Compound & Symmetry & Case & Method & Remark & Result & experiment \\
\hline
CaCuNiP$_2$ & I$\bar{4}$m2 & - & DFT-PBEsol & - & E$_{form}$ -0.79 eV per atom & - \\
YInGaN$_3$ & C2/m & external pressure of 6 GPa & DFT-PBE & - & calculated energy band gap 0.83 eV & - \\
Hf$_6$ZrC$_4$N$_3$ & R3m & - & DFT-r2SCAN & - & crystallographic density D$_x$ 12.18 g cm⁻³; mean nearest-neighbour distance 2.276 Å; lattice constant a 3.258 Å; cell length c 55.74 Å; mean Zr-site bond distance (CN = 6) 2.318 Å & - \\
BeZnO$_2$ & Pmn2$_1$ & -3% biaxial strain in (001), no Poisson relaxation & optB88-vdW & - & E$_{strained}$ − E$_{unstrained}$ 15.98 meV/atom; half-trace of the in-plane stress tensor (compression negative) -11.29 GPa & - \\
α-NaAlO$_2$ & - & uniaxial strain ∥ [1$\bar{1}$00]: -1% & DFT-PBE & - & cell length c 16.10 Å; crystallographic density D$_x$ 3.508 g cm⁻³; mean nearest-neighbour distance 2.044 Å; minimum distance from Al to its nearest neighbors 1.939 Å; first-shell Al bond distance (max.) 1.958 Å; mean transverse strain ε$_{trans}$ 0.196 % & NaAlO2 (α-NaFeO2 type, R-3m): density = 3.61 g/cm³ (high-pressure form, synthesised at 110 kbar and 900 C); unstrained NaAlO2 (α-NaFeO2 type, R-3m): a = 2.868, c = 15.88 Å \\
Sn$_2$HfSiO$_8$ & Cmm2 & - & MACE-MPA-0 (machine-learned potential) & - & E$_{form}$ -2.46 eV per atom & - \\
BaSi$_6$N$_8$ & Imm2 & ε$_{biax}$ = +1% in the (100) plane & DFT-PBE & - & electron effective mass 0.98 m_e & - \\
ZnGaAlO$_4$ & Imma & +1% biaxial strain in (001), no Poisson relaxation & DFT-PBEsol & - & mean nearest-neighbour distance 1.948 Å; minimum distance from Ga to its nearest neighbors 1.996 Å; first-shell Ga bond distance (max.) 2.006 Å & - \\
Sr3ZrSn2O9 & Cmmm & +2% biaxial strain in the (010) plane & SCAN & - & calculated minimum direct energy gap 3.409 eV & - \\
Mn$_2$Co$_4$GaSi & R$\bar{3}$m & - & DFT-PBE & - & calculated energy band gap 0.00 eV & - \\
KRbAu$_2$O$_4$ & Amm2 & ε$_{biax}$ = -2% in the (001) plane & DFT-PBEsol & - & average volume per atom 20.1 A^3/atom & - \\
InGa2Al3N6 & Cm & - & DFT-PBEsol & - & m$_h$* (harmonic average over directions) 0.576 m_e & - \\
HgTiO$_3$ & Imma & - & DFT (LDA) & - & m$_h$* (harmonic average over directions) 2.069 m_e & - \\
Co$_2$Pd$_3$Ni$_3$Ge$_8$ & Pm & +1.6% biaxial strain in (100), no Poisson relaxation & DFT-PBE & - & DOS near E$_F$ (about ±0.4 eV) 0.403 states/eV per atom; E$_{strained}$ − E$_{unstrained}$ 6.185 meV/atom; half-trace of the in-plane stress tensor (compression negative) 4.108 GPa & - \\
YAl2 & Fd-3m & - & DFT-PBE & - & Voigt–Reuss–Hill shear modulus 59.69 GPa; E$_{VRH}$ 143.4 GPa; C11 172.4 GPa; C12 33.63 GPa; C44 53.97 GPa; VRH Poisson's ratio 0.201 & C11 = 171 GPa \\
V$_3$PdCu$_3$Mg & P4mm & ε$_{biax}$ = +1.2% in the (001) plane & DFT-PBEsol & - & lattice constant a 3.811 Å; cell length c 7.350 Å; crystallographic density D$_x$ 7.376 g cm⁻³; mean nearest-neighbour distance 2.567 Å; minimum distance from Mg to its nearest neighbors 2.568 Å; first-shell Mg bond distance (max.) 2.789 Å & - \\
calcite-type InBO$_3$ & R$\bar{3}$c & -1.5% biaxial strain in (0001), no Poisson relaxation & DFT-PBE & - & E$_{strained}$ − E$_{unstrained}$ 6.625 meV/atom; half-trace of the in-plane stress tensor (compression negative) -6.589 GPa & - \\
Li$_2$ZnTaO$_4$ & P$\bar{6}$m2 & - & WC & - & average volume per atom 11.0 A^3/atom & - \\
Nb$_3$Ir & Pm$\bar{3}$n & - & DFT-r2SCAN & - & average volume per atom 17.0 A^3/atom & volume = 16.89 Å³/atom (diffraction) \\
Mn$_6$GaSn & P$\bar{6}$m2 & spin-unpolarized & MS2 & doubtful: it includes the strain energy of another functional's geometry & energy difference ΔE with respect to the ferromagnetically initialised state 427.9 meV per Mn atom & - \\
MnAs2O6 & P-31m & -2.4% uniaxial strain along [11-20] & PBE+U & - & total magnetic moment per atom 0.56 μ_B/atom & - \\
LiCuO$_2$ & C2/m & external pressure of 2.5 GPa & optB88-vdW & - & lowest optical-branch frequency at the BZ center (negative for an imaginary mode) 189.5 cm-1 & - \\
β-FeB & Pnma & - & DFT-PBE & - & average volume per atom 8.0 A^3/atom & volume = 8.23 Å³/atom (300 K, diffraction) \\
ZnGeNAs & P3m1 & external pressure of 7.5 GPa & DFT-PBEsol & - & average volume per atom 15.6 A^3/atom & - \\
CsGeCl3 & Pm-3m & on the lattice of CsGeBr3 & HSE06@PBE & - & calculated energy band gap 2.18 eV & - \\
Pt$_2$Al$_3$ & P$\bar{3}$m1 & external pressure of 10 GPa & WC & - & average volume per atom 15.3 A^3/atom & - \\
CrF$_2$ & P2$_1$/c & +2.25% strain along [100], no Poisson relaxation & LAK & - & total magnetic moment per atom 1.33 μ_B/atom & - \\
HgPb2Sn & Cm & - & DFT-PBEsol & - & total DOS at the Fermi energy 0.496 states/eV per atom; average electron speed at the Fermi level 10.36 10⁵ m/s & - \\
Ga2Al5As7 & C2 & +3% biaxial strain in the (100) plane & DFT-PBEsol & - & lattice constant a 12.42 Å; b-axis length 5.851 Å; cell length c 9.264 Å; crystallographic density D$_x$ 3.995 g cm⁻³; mean nearest-neighbour distance 2.481 Å; minimum distance from Ga to its nearest neighbors 2.487 Å & - \\
PdFe$_3$ & C2/m & - & DFT-r2SCAN & not the ground state & total magnetic moment per atom 0.00 μ_B/atom & - \\
MnFe$_3$ & Pm$\bar{3}$m & - & DFT-PBE & doubtful & B$_0$ 284 GPa & - \\
SrAl2Te4 & I422 & - & DFT-PBE & - & calculated minimum direct energy gap 1.546 eV & - \\